{"formula": "CdTlN₃O₆", "sg": "R3", "xc": "HSE06", "calculated energy band gap [eV]": 3.85}
{"formula": "LiNbO3-type lithium tantalate", "lab value": "band gap 4.7 eV", "xc": "vdW-DF-cx", "calculated energy band gap [eV]": 3.68}
{"formula": "LaNb₂Ru₃", "sg": "P4/mmm", "case": "(100) in-plane biaxial strain of +2.4%", "xc": "r²SCAN", "calculated energy band gap [eV]": 0.00}
{"formula": "copper", "sg": "Fm3̄m", "case": "(110) in-plane biaxial strain of +0.5%", "lab value": "unstrained Cu (Fm-3m): band gap 0 eV (a metal, no gap)", "xc": "HSE12", "calculated energy band gap [eV]": 0.00}
{"formula": "BaCaAg2As2", "sg": "P-3m1", "case": "-1% biaxial strain in the (11-20) plane", "xc": "HSE06", "calculated energy band gap [eV]": 0.53}
{"formula": "lead metavanadate", "sg": "C2/m", "lab value": "PbV2O6 (Pnma): band gap 2.6 eV", "xc": "DD-r²SCANH+SOC", "calculated energy band gap [eV]": 3.58}
{"formula": "WIr₃O₈", "sg": "R3̄", "xc": "LDA", "calculated energy band gap [eV]": 0.00}
{"formula": "CaZn₃W₄O₁₆", "sg": "P2", "xc": "CAM-B3LYP", "calculated energy band gap [eV]": 7.73}
{"formula": "K₂TiTeO₆", "sg": "Fm3̄m", "case": "cell parameters taken from K₂HfTeO₆", "xc": "HSE06", "calculated energy band gap [eV]": 2.32}
{"formula": "MgHfPtZn", "sg": "F4̄3m", "case": "(001) in-plane biaxial strain of -0.75%", "xc": "HSE12s", "calculated energy band gap [eV]": 0.00}
{"formula": "K2MgCdAs2", "sg": "P-4m2", "xc": "QSGW", "calculated energy band gap [eV]": 1.48}
{"formula": "AgCuAl₂Te₄", "sg": "I4̄", "xc": "LDA (VWN)", "calculated energy band gap [eV]": 0.91}
{"formula": "Na4Be4As3P", "sg": "I4mm", "xc": "GGA-PBEsol", "calculated energy band gap [eV]": 1.32}
{"formula": "AgHS", "sg": "Aem2", "xc": "HSE06+D3", "calculated energy band gap [eV]": 3.01}
{"formula": "TiZr₄Zn₃", "sg": "P4/mmm", "xc": "r²SCAN-L", "remark": "doubtful: it relaxed to a cell whose proportions differ from the given one's by over 8%", "calculated energy band gap [eV]": 0.00}
{"formula": "TaTi₃CN", "sg": "Cm", "xc": "r²SCAN", "calculated energy band gap [eV]": 0.00}
{"formula": "ScBiO₃", "sg": "R3̄", "xc": "GW (G₀W₀@r²SCAN)", "calculated energy band gap [eV]": 3.34}
{"formula": "In₄Ga₂P₅As", "sg": "P3m1", "xc": "SCAN0", "calculated energy band gap [eV]": 1.74}
{"formula": "Ta2CO", "sg": "P-3m1", "xc": "r²SCAN", "calculated energy band gap [eV]": 0.00}
{"formula": "CaGe₄O₉", "sg": "C2", "case": "(010) in-plane biaxial strain of +1%", "xc": "HSE06", "calculated energy band gap [eV]": 5.10}
{"formula": "GaZn2Ge", "sg": "R3m", "xc": "HSE06", "calculated energy band gap [eV]": 0.00}
{"formula": "K₂TlAsCl₆", "sg": "R3", "xc": "DD-RSH-CAM", "calculated energy band gap [eV]": 4.15}
{"formula": "Ca₂CuS₃", "sg": "Immm", "xc": "HSE06", "calculated energy band gap [eV]": 0.00}
{"formula": "HfAuAg", "sg": "I4mm", "xc": "HSE12s", "calculated energy band gap [eV]": 0.00}